DFT results

Formula	Symmetry	Theory	Remark	Result	measured
KPdPS<sub>4</sub>	P4<sub>2</sub>/mnm	r²SCAN+rVV10	-	maximum phonon frequency 609 cm⁻¹; centroid of the phonon DOS 238 cm⁻¹; Debye characteristic temperature from the first moment of the phonon spectrum 457 K; largest gap in the phonon spectrum 120 cm⁻¹; vibrational energy at 0 K 44.3 meV per atom; constant-volume specific heat capacity at 298 K 0.497 J/(g K)	-
YRuO<sub>3</sub>	Pnma	r2SCAN	-	maximum phonon frequency 666 cm⁻¹; maximum longitudinal phonon frequency at the Gamma point 666 cm⁻¹; centroid of the phonon DOS 347 cm⁻¹; Debye characteristic temperature from the first moment of the phonon spectrum 667 K; largest gap in the phonon spectrum 0 cm⁻¹; vibrational energy at 0 K 64.6 meV per atom	-
Ba3NdRu2O9	P63/m	r2SCAN	-	maximum phonon frequency 788 cm⁻¹; centroid of the phonon DOS 287 cm⁻¹; Debye characteristic temperature from the first moment of the phonon spectrum 550 K; largest gap in the phonon spectrum 48 cm⁻¹; vibrational energy at 0 K 53.4 meV per atom; constant-volume specific heat capacity at 298 K 0.342 J/(g K)	-
Cu<sub>2</sub>ZnIn<sub>2</sub>S<sub>5</sub>	Cm	r2SCAN	-	maximum phonon frequency 353 cm⁻¹; centroid of the phonon DOS 194 cm⁻¹; Debye characteristic temperature from the first moment of the phonon spectrum 371 K; largest gap in the phonon spectrum 71 cm⁻¹; vibrational energy at 0 K 36.0 meV per atom; constant-volume specific heat capacity at 298 K 0.392 J/(g K)	-
Mn<sub>2</sub>CrV<sub>3</sub>(PO<sub>4</sub>)<sub>6</sub>	P1	r²SCAN+U	-	maximum phonon frequency 1263 cm⁻¹; maximum longitudinal phonon frequency at the Gamma point 1263 cm⁻¹; centroid of the phonon DOS 490 cm⁻¹; Debye characteristic temperature from the first moment of the phonon spectrum 940 K; largest gap in the phonon spectrum 182 cm⁻¹; vibrational energy at 0 K 91.1 meV per atom	-
AgCoPO<sub>4</sub>	P-1	r²SCAN+U	-	maximum phonon frequency 1158 cm⁻¹; maximum longitudinal phonon frequency at the Gamma point 1150 cm⁻¹; centroid of the phonon DOS 413 cm⁻¹; Debye characteristic temperature from the first moment of the phonon spectrum 793 K; largest gap in the phonon spectrum 313 cm⁻¹; vibrational energy at 0 K 76.8 meV per atom	-
Cu<sub>3</sub>Nb<sub>2</sub>O<sub>8</sub>	P-1	r2SCAN	-	maximum phonon frequency 844 cm⁻¹; maximum longitudinal phonon frequency at the Gamma point 844 cm⁻¹; centroid of the phonon DOS 354 cm⁻¹; Debye characteristic temperature from the first moment of the phonon spectrum 679 K; largest gap in the phonon spectrum 10 cm⁻¹; vibrational energy at 0 K 65.8 meV per atom	-
Rb<sub>2</sub>Nb<sub>3</sub>Cl<sub>9</sub>	C2/m	r²SCAN+rVV10	-	maximum phonon frequency 359 cm⁻¹; centroid of the phonon DOS 181 cm⁻¹; Debye characteristic temperature from the first moment of the phonon spectrum 346 K; largest gap in the phonon spectrum 11 cm⁻¹; vibrational energy at 0 K 33.6 meV per atom; constant-volume specific heat capacity at 298 K 0.421 J/(g K)	-
AgNiAlF<sub>6</sub>	P-31c	r²SCAN+U	-	maximum phonon frequency 653 cm⁻¹; maximum longitudinal phonon frequency at the Gamma point 653 cm⁻¹; centroid of the phonon DOS 302 cm⁻¹; Debye characteristic temperature from the first moment of the phonon spectrum 580 K; largest gap in the phonon spectrum 52 cm⁻¹; vibrational energy at 0 K 56.2 meV per atom	-
Ba2YAlO5	P21/c	r2SCAN	-	maximum phonon frequency 813 cm⁻¹; maximum longitudinal phonon frequency at the Gamma point 810 cm⁻¹; centroid of the phonon DOS 305 cm⁻¹; Debye characteristic temperature from the first moment of the phonon spectrum 585 K; largest gap in the phonon spectrum 43 cm⁻¹; vibrational energy at 0 K 56.8 meV per atom	-
MgInTiS<sub>4</sub>	Imma	r2SCAN	has imaginary modes; may be too low, without LO-TO splitting	maximum phonon frequency 387 cm⁻¹	-
α-SnSe	Pnma	r²SCAN+rVV10	-	maximum phonon frequency 193 cm⁻¹; centroid of the phonon DOS 107 cm⁻¹; Debye characteristic temperature from the first moment of the phonon spectrum 206 K; largest gap in the phonon spectrum 18 cm⁻¹; vibrational energy at 0 K 19.9 meV per atom; constant-volume specific heat capacity at 298 K 0.246 J/(g K)	Debye temperature = 210 K (orthorhombic, 80 K)
YCuO3	Pbcm	r2SCAN	-	maximum phonon frequency 711 cm⁻¹; centroid of the phonon DOS 359 cm⁻¹; Debye characteristic temperature from the first moment of the phonon spectrum 688 K; largest gap in the phonon spectrum 10 cm⁻¹; vibrational energy at 0 K 66.7 meV per atom; constant-volume specific heat capacity at 298 K 0.476 J/(g K)	-
BaSr2As4	Fdd2	r²SCAN+rVV10	-	maximum phonon frequency 243 cm⁻¹; maximum longitudinal phonon frequency at the Gamma point 243 cm⁻¹; centroid of the phonon DOS 121 cm⁻¹; Debye characteristic temperature from the first moment of the phonon spectrum 231 K; largest gap in the phonon spectrum 57 cm⁻¹; vibrational energy at 0 K 22.4 meV per atom	-
La<sub>2</sub>MgSiO<sub>6</sub>	R-3	r2SCAN	-	maximum phonon frequency 772 cm⁻¹; centroid of the phonon DOS 379 cm⁻¹; Debye characteristic temperature from the first moment of the phonon spectrum 727 K; largest gap in the phonon spectrum 0 cm⁻¹; vibrational energy at 0 K 70.5 meV per atom; constant-volume specific heat capacity at 298 K 0.434 J/(g K)	-
TaRu<sub>7</sub>	P-6m2	r2SCAN	-	maximum phonon frequency 253 cm⁻¹; centroid of the phonon DOS 176 cm⁻¹; Debye characteristic temperature from the first moment of the phonon spectrum 337 K; largest gap in the phonon spectrum 0 cm⁻¹; vibrational energy at 0 K 32.7 meV per atom; constant-volume specific heat capacity at 298 K 0.211 J/(g K)	-
barium thulium copper oxide Ba2TmCu3O6	P4/mmm, no. 123	r2SCAN	may be too low, without LO-TO splitting	maximum phonon frequency 645 cm⁻¹	-
BaPH	R3m	r2SCAN	-	maximum phonon frequency 2219 cm⁻¹; maximum longitudinal phonon frequency at the Gamma point 2215 cm⁻¹; centroid of the phonon DOS 436 cm⁻¹; Debye characteristic temperature from the first moment of the phonon spectrum 835 K; largest gap in the phonon spectrum 1683 cm⁻¹; vibrational energy at 0 K 81.0 meV per atom	-
Ra<sub>2</sub>MgMoO<sub>6</sub>	Fm-3m	r2SCAN	-	maximum phonon frequency 745 cm⁻¹; centroid of the phonon DOS 310 cm⁻¹; Debye characteristic temperature from the first moment of the phonon spectrum 595 K; largest gap in the phonon spectrum 45 cm⁻¹; vibrational energy at 0 K 57.7 meV per atom; constant-volume specific heat capacity at 298 K 0.302 J/(g K)	-
BeAs<sub>2</sub>	P2<sub>1</sub>/c	r2SCAN	-	maximum phonon frequency 593 cm⁻¹; maximum longitudinal phonon frequency at the Gamma point 593 cm⁻¹; centroid of the phonon DOS 290 cm⁻¹; Debye characteristic temperature from the first moment of the phonon spectrum 556 K; largest gap in the phonon spectrum 185 cm⁻¹; vibrational energy at 0 K 53.9 meV per atom	-
CaZnOS	Pnma	r2SCAN	-	maximum phonon frequency 613 cm⁻¹; maximum longitudinal phonon frequency at the Gamma point 613 cm⁻¹; centroid of the phonon DOS 254 cm⁻¹; Debye characteristic temperature from the first moment of the phonon spectrum 487 K; largest gap in the phonon spectrum 70 cm⁻¹; vibrational energy at 0 K 47.2 meV per atom	-
mullite-type YMn2O5	-	r²SCAN+U	-	maximum phonon frequency 724 cm⁻¹; maximum longitudinal phonon frequency at the Gamma point 722 cm⁻¹; centroid of the phonon DOS 392 cm⁻¹; Debye characteristic temperature from the first moment of the phonon spectrum 753 K; largest gap in the phonon spectrum 0 cm⁻¹; vibrational energy at 0 K 73.0 meV per atom	-
ordered CdTe<sub>0.75</sub>Se<sub>0.25</sub>	R3m	r²SCAN+rVV10	-	maximum phonon frequency 192 cm⁻¹; maximum longitudinal phonon frequency at the Gamma point 192 cm⁻¹; centroid of the phonon DOS 106 cm⁻¹; Debye characteristic temperature from the first moment of the phonon spectrum 203 K; largest gap in the phonon spectrum 0 cm⁻¹; vibrational energy at 0 K 19.6 meV per atom	-
Cu7Ag	I4/mmm	r2SCAN	-	maximum phonon frequency 249 cm⁻¹; centroid of the phonon DOS 159 cm⁻¹; Debye characteristic temperature from the first moment of the phonon spectrum 306 K; largest gap in the phonon spectrum 0 cm⁻¹; vibrational energy at 0 K 29.6 meV per atom; constant-volume specific heat capacity at 298 K 0.342 J/(g K)	-
cubic perovskite SrNbO<sub>3</sub>	-	r2SCAN	has imaginary modes; may be too low, without LO-TO splitting	maximum phonon frequency 756 cm⁻¹	-
B33 TiNi	-	r2SCAN	-	maximum phonon frequency 326 cm⁻¹; centroid of the phonon DOS 195 cm⁻¹; Debye characteristic temperature from the first moment of the phonon spectrum 375 K; largest gap in the phonon spectrum 0 cm⁻¹; vibrational energy at 0 K 36.3 meV per atom; constant-volume specific heat capacity at 298 K 0.432 J/(g K)	TiNi (P21/m): Debye temperature = 356.5 K (polycrystal, calorimetric, relaxation calorimetry)
Na<sub>2</sub>Sb<sub>4</sub>O<sub>7</sub>	C2/c	r2SCAN	-	maximum phonon frequency 728 cm⁻¹; maximum longitudinal phonon frequency at the Gamma point 728 cm⁻¹; centroid of the phonon DOS 299 cm⁻¹; Debye characteristic temperature from the first moment of the phonon spectrum 573 K; largest gap in the phonon spectrum 26 cm⁻¹; vibrational energy at 0 K 55.5 meV per atom	-
MgSiF<sub>6</sub>	R-3	r2SCAN	-	maximum phonon frequency 863 cm⁻¹; maximum longitudinal phonon frequency at the Gamma point 863 cm⁻¹; centroid of the phonon DOS 392 cm⁻¹; Debye characteristic temperature from the first moment of the phonon spectrum 751 K; largest gap in the phonon spectrum 109 cm⁻¹; vibrational energy at 0 K 72.8 meV per atom	-
MnGeSe<sub>4</sub>	P2/m	r²SCAN+rVV10	-	maximum phonon frequency 297 cm⁻¹; centroid of the phonon DOS 157 cm⁻¹; Debye characteristic temperature from the first moment of the phonon spectrum 302 K; largest gap in the phonon spectrum 0 cm⁻¹; vibrational energy at 0 K 29.3 meV per atom; constant-volume specific heat capacity at 298 K 0.320 J/(g K)	-
YCuZnAs2	P3m1	r2SCAN	-	maximum phonon frequency 247 cm⁻¹; maximum longitudinal phonon frequency at the Gamma point 238 cm⁻¹; centroid of the phonon DOS 144 cm⁻¹; Debye characteristic temperature from the first moment of the phonon spectrum 277 K; largest gap in the phonon spectrum 0 cm⁻¹; vibrational energy at 0 K 26.8 meV per atom	-
SrCaCr2O8	I-4m2	r2SCAN	-	maximum phonon frequency 1022 cm⁻¹; maximum longitudinal phonon frequency at the Gamma point 1022 cm⁻¹; centroid of the phonon DOS 392 cm⁻¹; Debye characteristic temperature from the first moment of the phonon spectrum 752 K; largest gap in the phonon spectrum 409 cm⁻¹; vibrational energy at 0 K 72.9 meV per atom	-
Sc5Hf3N8	R-3m	r2SCAN	-	maximum phonon frequency 618 cm⁻¹; centroid of the phonon DOS 366 cm⁻¹; Debye characteristic temperature from the first moment of the phonon spectrum 703 K; largest gap in the phonon spectrum 67 cm⁻¹; vibrational energy at 0 K 68.1 meV per atom; constant-volume specific heat capacity at 298 K 0.348 J/(g K)	-